DFT results

We ran r2SCAN+rVV10 on Gd(OH)3 (R3c) and found that its largest atomic magnetic moment is 6.86 μ_B, its saturation magnetization is 0.00 T and its energy by which FM order is favored over the best competing order is -1 meV per magnetic atom. In the lab, Gd(OH)3 (P63/m) shows a saturation moment per atom of 0.9986 μB (powder, in a saturating field, 2 K, SQUID magnetisation).
When V2F7 (P21/c) is calculated with r2SCAN+U+rVV10, the largest atomic magnetic moment is 1.53 μ_B, the saturation magnetization is 0.00 T and the energy by which FM order is favored over the best competing order is -3.5 meV per magnetic atom.
When MnFeCoGe (F-43m) is calculated with r2SCAN, the largest atomic magnetic moment is 2.97 μ_B, the saturation magnetization is 1.03 T, the absolute value of the spin polarization at E_F is 81 % and the energy by which FM order is favored over the best competing order is 16 meV per magnetic atom. In the lab, it shows a saturation moment per atom of 0.95 μB (quaternary Heusler, Y type, quoted from earlier experiment).
When CuMn2S3 (Cc) is calculated with r2SCAN (remark: the magnetic order is undecided), the largest atomic magnetic moment is 3.96 μ_B, the saturation magnetization is 0.00 T, the absolute value of the spin polarization at E_F is 0.0 % and the energy by which FM order is favored over the best competing order is -3.4 meV per magnetic atom.
When MgMn2As2 (P4_2/nmc) is calculated with r2SCAN+rVV10, the largest atomic magnetic moment is 3.95 μ_B, the saturation magnetization is 0.00 T and the energy by which FM order is favored over the best competing order is -443 meV per magnetic atom.
When Sc4P (Pbcm) is calculated with r2SCAN, the largest atomic magnetic moment is 0.24 μ_B, the saturation magnetization is 0.10 T, the absolute value of the spin polarization at E_F is 29 % and the energy by which FM order is favored over the best competing order is 11 meV per magnetic atom.
We ran r2SCAN+U on LiFe4VO8 (C2/m) and found that its largest atomic magnetic moment is 3.95 μ_B and its saturation magnetization is 0.16 T.
We ran HSE06 on Li4IrO4 (Pmmm) and found that its largest atomic magnetic moment is 1.07 μ_B, its saturation magnetization is 0.00 T and its energy by which FM order is favored over the best competing order is -347 meV per magnetic atom.
We ran r2SCAN+rVV10 on GdRh2Si2 (I4/mmm) and found that its largest atomic magnetic moment is 7.14 μ_B, its saturation magnetization is 0.00 T, its absolute value of the spin polarization at E_F is 0.0 % and its energy by which FM order is favored over the best competing order is -34 meV per magnetic atom.
We ran r2SCAN on CuFeO(AsO4) (C2/c) and found that its largest atomic magnetic moment is 3.89 μ_B, its saturation magnetization is 0.00 T and its energy by which FM order is favored over the best competing order is -72.7 meV per magnetic atom.
We ran r2SCAN on LiCrSe2 (R-3m) and found that its largest atomic magnetic moment is 2.96 μ_B, its saturation magnetization is 0.00 T and its energy by which FM order is favored over the best competing order is -1.3 meV per magnetic atom.
We ran r2SCAN on Cr2TaWO8 (Cmmm) and found that its largest atomic magnetic moment is 2.42 μ_B, its saturation magnetization is 0.00 T and its energy by which FM order is favored over the best competing order is -17 meV per magnetic atom.
We ran r2SCAN on TiFePt2 (P4/mmm) and found that its largest atomic magnetic moment is 2.86 μ_B, its saturation magnetization is 0.40 T, its absolute value of the spin polarization at E_F is 53 % and its energy by which FM order is favored over the best competing order is 43 meV per magnetic atom.
We ran HSE06 on Ba2PdTeO6 (Fm-3m) and found that its largest atomic magnetic moment is 1.34 μ_B and its saturation magnetization is 0.00 T.
When CsCrF3 (I4/mcm) is calculated with PBE, the largest atomic magnetic moment is 2.97 μ_B, the saturation magnetization is 0.00 T and the energy by which FM order is favored over the best competing order is -18 meV per magnetic atom.
We ran r2SCAN on KNbCl3 (P6_3/mmc) and found that its largest atomic magnetic moment is 1.46 μ_B and its saturation magnetization is 0.00 T.
We ran r2SCAN on Hf3Ni2Os3B2 (P2/m) and found that its largest atomic magnetic moment is 0.21 μ_B, its saturation magnetization is 0.00 T, its absolute value of the spin polarization at E_F is 0.0 % and its energy by which FM order is favored over the best competing order is -1 meV per magnetic atom.
When Y2Fe2ZnSi3 (Amm2) is calculated with r2SCAN, the largest atomic magnetic moment is 2.62 μ_B, the saturation magnetization is 0.43 T, the absolute value of the spin polarization at E_F is 10 % and the energy by which FM order is favored over the best competing order is 2.8 meV per magnetic atom.
We ran r2SCAN on VCrP (P-62m) and found that its largest atomic magnetic moment is 0.51 μ_B, its saturation magnetization is 0.08 T, its absolute value of the spin polarization at E_F is 37 % and its energy by which FM order is favored over the best competing order is -1 meV per magnetic atom.
When TaMn4Co10Ge5 (I4/m) is calculated with r2SCAN, the largest atomic magnetic moment is 3.32 μ_B, the saturation magnetization is 1.13 T, the absolute value of the spin polarization at E_F is 100 % and the energy by which FM order is favored over the best competing order is 126 meV per magnetic atom.
When Na3Mn2O5 (P-1) is calculated with r2SCAN+U, the largest atomic magnetic moment is 3.29 μ_B.
We ran r2SCAN on Sc3CoC4 (Immm) and found that its largest atomic magnetic moment is 0.56 μ_B, its saturation magnetization is 0.00 T, its absolute value of the spin polarization at E_F is 0.0 % and its energy by which FM order is favored over the best competing order is -6 meV per magnetic atom.
We ran r2SCAN on LiNiPd2 (Fm-3m) and found that its largest atomic magnetic moment is 1.17 μ_B, its saturation magnetization is 0.31 T and its absolute value of the spin polarization at E_F is 68 %.
We ran PBE on U2Pt2AuSi (Cmcm) and found that its largest atomic magnetic moment is 1.74 μ_B, its saturation magnetization is 0.43 T, its absolute value of the spin polarization at E_F is 53 % and its energy by which FM order is favored over the best competing order is 5 meV per magnetic atom.
We ran r2SCAN on GdPt (Cmcm) and found that its largest atomic magnetic moment is 7.11 μ_B, its saturation magnetization is 1.90 T, its absolute value of the spin polarization at E_F is 13 % and its energy by which FM order is favored over the best competing order is 12 meV per magnetic atom. When GdPt (Pnma) is measured, the saturation moment per atom is 3.35 μB (polycrystal, 4.2 K, spontaneous magnetization).
When NaNiV2O6 (Immm) is calculated with r2SCAN (remark: the magnetic order is undecided), the largest atomic magnetic moment is 1.54 μ_B, the saturation magnetization is 0.12 T, the absolute value of the spin polarization at E_F is 94 % and the energy by which FM order is favored over the best competing order is -2.4 meV per magnetic atom.
We ran r2SCAN on Ba6Cr5SiO16 (R3) (remark: the magnetic order is undecided) and found that its largest atomic magnetic moment is 2.34 μ_B, its saturation magnetization is 0.00 T and its energy by which FM order is favored over the best competing order is -121 meV per magnetic atom.
We ran r2SCAN on Co6PdPt (Fm-3m) and found that its largest atomic magnetic moment is 2.12 μ_B, its saturation magnetization is 1.52 T, its absolute value of the spin polarization at E_F is 63 % and its energy by which FM order is favored over the best competing order is 168 meV per magnetic atom.
We ran r2SCAN+U on Cu2CoO3 (Pmmn) and found that its largest atomic magnetic moment is 2.56 μ_B, its saturation magnetization is 0.00 T and its energy by which FM order is favored over the best competing order is -88 meV per magnetic atom.
When cubic perovskite CsVF3 is calculated with r2SCAN, the largest atomic magnetic moment is 2.31 μ_B, the saturation magnetization is 0.00 T and the energy by which FM order is favored over the best competing order is -34 meV per magnetic atom.
When Ba2EuI4Br2 (P-1) is calculated with PBE, the largest atomic magnetic moment is 6.88 μ_B, the saturation magnetization is 0.17 T and the energy by which FM order is favored over the best competing order is 0.0 meV per magnetic atom.
We ran r2SCAN+U on KVCl3 (P6_3/mmc) and found that its largest atomic magnetic moment is 2.44 μ_B, its saturation magnetization is 0.00 T and its energy by which FM order is favored over the best competing order is -116 meV per magnetic atom.